Within r²SCAN+rVV10+SOC, a (110)-oriented CsAuC₂ surface in P4/mmm (16.7 Å slab) is found to have an electron affinity of 2.91 eV.

Within r²SCAN+SOC, Pt_Au (10-fold site) in Au₂Cu₂Sn in I4mm (1 in every 10 substituted) is found to have a substitution energy of -0.29 eV.

Within r2SCAN meta-GGA, O_F (6-fold site) in Rb₂PdF₅ in P4/mmm (1 in every 20 substituted) is found to have a lattice constant a of 6.082 Å, a lattice constant c of 4.140 Å, a mean distance from the doped site to its 2 nearest neighbours of 1.974 Å and a change in volume per atom of -0.209 %.

La₅Ag₃ in P4/mmm was studied in HSE06 hybrid DFT, where its density of states within about 0.2 eV of the Fermi level equals 0.938 states/eV per atom.

Within r2SCAN meta-GGA, a (010)-oriented InGa₄PAs₄ surface in Imm2 (6.0 Å slab) is found to have an ionization energy of 5.14 eV.

Within r2SCAN meta-GGA, a neutral Rb vacancy (site 2 of 2) in Rb2LaBiSe4 in P2/m (32-atom cell, from the pure elements) is found to have a formation energy of 3.69 eV.

Within MACE-MPA-0 (machine-learned potential), HfZr2N3 in P21/m is found to have a volume of 12.0 Å³/atom.

A (100)-oriented slab of iron digermanide (ca. 9 Å thick, outermost germanium exchanged for lead) was studied in HSE06 hybrid DFT, where its net magnetic moment equals 0.77 μB/atom.

Zr₂NiSi₂ in C2/m was studied in r2SCAN meta-GGA, where its volume equals 16.0 Å³/atom.

O substituting for N (site 1 of 2) in Mg3WN3 in Cmcm (4.17% O) was studied in r2SCAN meta-GGA, where its lattice constant a equals 8.388 Å, its lattice constant b equals 8.634 Å, its lattice constant c equals 4.426 Å, its mean distance from the doped site to its 6 nearest neighbours equals 2.171 Å and its change in volume per atom equals -0.234 %.

a (010)-oriented Cs₂BaI₄ surface in C2/m (10.1 Å slab) was studied in TASK, where its electron affinity equals 0.38 eV.

Within HSE06 hybrid DFT, a (010)-oriented V₃Al surface in Cmmm (8.5 Å slab) is found to have a density of states within about 0.2 eV of the Fermi level of 0.673 states/eV per atom.

Within HSE06+D3(BJ), a sheet of GeBiTe3 in P-31m (2 layers) is found to have an ionization energy of 5.40 eV.

Cd_In (site 2 of 3) in Hf₆In₅Sb in Cmmm (1 in every 15 substituted) was studied in HSE06 hybrid DFT (remark: doubtful: it includes the strain energy of another functional's geometry), where its substitution energy equals 0.43 eV.

Within GGA-PBEsol, MgZr₃C₂ in P6₃/mmc is found to have a density of states within about 0.4 eV of the Fermi level of 0.567 states/eV per atom.

Sn_Si in hexagonal tungsten disilicide in P6₂22 (1 in every 18 substituted) was studied in r2SCAN meta-GGA, where its lattice constant a equals 4.623 Å, its lattice constant c equals 6.660 Å, its mean distance from the doped site to its 10 nearest neighbours equals 2.710 Å and its change in volume per atom equals 2.650 %.

Oᵢ⁰ in MgZnGa₄O₈ in R3m (supercell size: 28 atoms, reference: pure elements) was studied in GGA-PBEsol, where its formation energy equals 2.29 eV.

Within r2SCAN meta-GGA, a (110)-oriented Zr₅In₃ surface in Fmmm (7.6 Å slab) is found to have a surface energy of 1.42 J/m2.

calcium hexafluorotitanate in C2/m was studied in DFT-LDA, where its volume equals 16.8 Å³/atom. As measured, CaTiF6 (R-3m) has a volume of 16.99 Å³/atom (diffraction).

Pd_Zn⁰ in VPd₂Zn in P4/mmm (simulation box of 32 atoms) was studied in r2SCAN meta-GGA, where its mean outward shift of the defect site's first shell of neighbours equals 0.013 Å and its largest shift of a host atom equals 0.081 Å.

O_P (site 2 of 6) in GaB₅P₆ in P3m1 (with 5.56% oxygen) was studied in GGA-PBEsol, where its density of states within about 0.4 eV of the Fermi level equals 0.096 states/eV per atom.

MgPb7Se8 in C2/m was studied in GFN1-xTB (tight binding), where its shear modulus (Hill average) equals 38.12 GPa, its Young's modulus (Hill average) equals 99.64 GPa and its Poisson's ratio (Hill average) equals 0.307.

Sr₂Pd₆Cu₃Ag in P-6m2 was studied in GGA-PBEsol, where its volume equals 17.6 Å³/atom.

Ir₄Pb₃Ge in Pmm2 was studied in r2SCAN meta-GGA (remark: doubtful: the cell and its end members may not have kept one structure), where its energy of mixing from IrGe and IrPb in the Pnma structure equals 55.73 meV/atom.